{"compound": "orthorhombic CaCs2Se2", "space_group": "Ibam", "method": "DFT-PBEsol", "bulk modulus [GPa]": 18}
{"compound": "chalcopyrite AgAlTe2", "system": "under uniaxial strain of +0.8% in the [110] direction", "method": "DFT-PBEsol", "remark": "doubtful", "mean electronic relative permittivity": 9.115, "long-wavelength refractive index (mean over directions)": 3.019}
{"compound": "tetragonal MoRuTaV", "space_group": "P4mm", "system": "+1% isotropic strain within the (100) plane", "method": "PET-MAD-S 1.6 (machine-learned potential)", "lowest optical phonon at the zone centre (negative if imaginary) [cm⁻¹]": 122.2}
{"compound": "rhombohedral MnTa2V3", "space_group": "R-3m", "system": "lattice fixed to that of Zr2V3Mn", "method": "PET-OMat-S (machine-learned potential)", "lowest optical phonon at the zone centre (negative if imaginary) [cm⁻¹]": 121.8}
{"compound": "ZrScRh10", "space_group": "C2/m", "method": "HISS", "computed band gap [eV]": 0.0}
{"compound": "monoclinic Mg2PbSe4Sn", "space_group": "P2/m", "method": "DFT-PBEsol", "mean distance from the Se site to its 6 nearest neighbours [Å]": 2.890}
{"compound": "cubic AlLa3O", "space_group": "Pm-3m", "method": "AM05", "computed band gap [eV]": 0.0}
{"compound": "monoclinic Al4Sc3Sn4Y", "space_group": "Cm", "method": "DFT-HSE06", "computed band gap [eV]": 0.0}
{"compound": "CrFePd8Au2", "space_group": "Fmmm", "method": "AM05", "remark": "not the ground state", "computed band gap [eV]": 0.0}
{"compound": "half-Heusler AuScSn", "space_group": "F-43m", "system": "under uniaxial strain of -3% in the [001] direction", "method": "DFT-PBEsol", "volume [Å³ per atom]": 22, "observed": "unstrained AuScSn (F-43m): volume 22.04 Å³/atom (diffraction)"}
{"compound": "CaPtZnAl2", "space_group": "I4mm", "method": "DFT-r2SCAN", "resistivity from phonons at 300 K (in the basal plane) [μΩ cm]": 12.83, "resistivity from phonons at 300 K (along c) [μΩ cm]": 19.00, "electron-phonon coupling constant λ": 0.476, "electrons' mean free path at 300 K [nm]": 8.012}
{"compound": "cubic BaBiHgK", "space_group": "F-43m", "method": "WC", "computed smallest direct gap [eV]": 0.965}